Simulation summary

CaGaGeH (P3m1) | PBE+D3 (remark: without LO-TO splitting) | highest-frequency Γ mode without LO–TO splitting 1205 cm⁻¹
Ga₆P₅As (Cm) | PET-OMAD-S (machine-learned potential) (remark: without LO-TO splitting) | highest-frequency Γ mode without LO–TO splitting 367 cm⁻¹
GaBP₂ (R3m), ε_biax = -1% in the (0001) plane | DFT (PBE) (remark: without LO-TO splitting) | highest-frequency Γ mode without LO–TO splitting 712 cm⁻¹
cuprite dicopper oxide | PET-OMAD-S (machine-learned potential) (remark: without LO-TO splitting) | highest-frequency Γ mode without LO–TO splitting 653 cm⁻¹ [measured: highest zone-centre phonon = 79 meV (Γ4- (Γ15-) mode)]
LiAuF6 (R-3), +1.6% biaxial strain in the (0001) plane | SevenNet-0 (machine-learned potential) (remark: without LO-TO splitting) | highest-frequency Γ mode without LO–TO splitting 572 cm⁻¹
NbZrO₄ (P-4m2) | DFT (PBE) (remark: without LO-TO splitting) | highest-frequency Γ mode without LO–TO splitting 630 cm⁻¹
monoclinic indium(II) selenide (C2/m) | PET-OMat-S+D3(BJ) (machine-learned potential) (remark: without LO-TO splitting) | highest-frequency Γ mode without LO–TO splitting 209 cm⁻¹ [measured: InSe (gamma (layered), R3m): highest zone-centre phonon = 227 cm⁻¹ (Raman)]
BaPbSn₂O₆ (Amm2), ε_biax = +1% in the (001) plane | r2SCAN meta-GGA (remark: without LO-TO splitting) | highest-frequency Γ mode without LO–TO splitting 669 cm⁻¹
Ag₂BaMgP₂O₈ (P-3m1) | SevenNet-0+D3(BJ) (machine-learned potential) (remark: without LO-TO splitting) | highest-frequency Γ mode without LO–TO splitting 1084 cm⁻¹
GeSiC₂ (P3m1), ε_biax = +2.4% in the (11-20) plane | GFN1-xTB (tight binding) (remark: without LO-TO splitting) | highest-frequency Γ mode without LO–TO splitting 657 cm⁻¹
hcp Cu (P63/mmc) | EAM (force field) (remark: without LO-TO splitting) | highest-frequency Γ mode without LO–TO splitting 260 cm⁻¹
Zr₂NbCN₂ (I4mm) | PET-OMat-S (machine-learned potential) (remark: without LO-TO splitting) | highest-frequency Γ mode without LO–TO splitting 581 cm⁻¹
GeHf₂N₄ (P2₁/m) | PET-OMAD-S+D3(BJ) (machine-learned potential) (remark: without LO-TO splitting) | highest-frequency Γ mode without LO–TO splitting 890 cm⁻¹
bismuth oxyselenide (Bi₂O₂Se) (I4/mmm), ε_biax = +0.8% in the (001) plane | MACE-MPA-0 (machine-learned potential) (remark: without LO-TO splitting) | highest-frequency Γ mode without LO–TO splitting 408 cm⁻¹
Al3P2As (P3m1), -1.6% biaxial strain in the (0001) plane | DFT (PBEsol) (remark: without LO-TO splitting) | highest-frequency Γ mode without LO–TO splitting 442 cm⁻¹
Ga2Al2Sb3As (Cm) | SevenNet-0 (machine-learned potential) (remark: without LO-TO splitting) | highest-frequency Γ mode without LO–TO splitting 292 cm⁻¹
GaAl₂As₃ (Imm2) | GFN1-xTB (tight binding) (remark: without LO-TO splitting) | highest-frequency Γ mode without LO–TO splitting 332 cm⁻¹
caesium iodide (CsI) (Pm-3m), at the lattice parameters of CsBr | DFT (PBE) (remark: without LO-TO splitting) | highest-frequency Γ mode without LO–TO splitting 78 cm⁻¹ [measured: unstrained CsI (Pm-3m): highest zone-centre phonon = 63.7 cm⁻¹ (give or take 1.7)]
AgCu₂Sb (F-43m) | DFT (PBEsol) (remark: without LO-TO splitting) | highest-frequency Γ mode without LO–TO splitting 130 cm⁻¹
HfNbN₂ (P-6m2), -1% axial strain in the [11-20] direction | DFT (PBEsol) (remark: without LO-TO splitting) | highest-frequency Γ mode without LO–TO splitting 650 cm⁻¹
MgAl₂ (P-3m1), at the lattice parameters of CdAl₂ | PET-OMat-S (machine-learned potential) (remark: without LO-TO splitting) | highest-frequency Γ mode without LO–TO splitting 211 cm⁻¹
gallium monotelluride (GaTe), sheet | DFT (PBE) (remark: without LO-TO splitting) | highest-frequency Γ mode without LO–TO splitting 276 cm⁻¹
Cd₂SeTe (P3m1), ε_biax = -1.5% in the (0001) plane | bond-order (force field) (remark: without LO-TO splitting) | highest-frequency Γ mode without LO–TO splitting 219 cm⁻¹
HfTaCN (P4/mmm) | PET-OMAD-S (machine-learned potential) (remark: without LO-TO splitting) | highest-frequency Γ mode without LO–TO splitting 606 cm⁻¹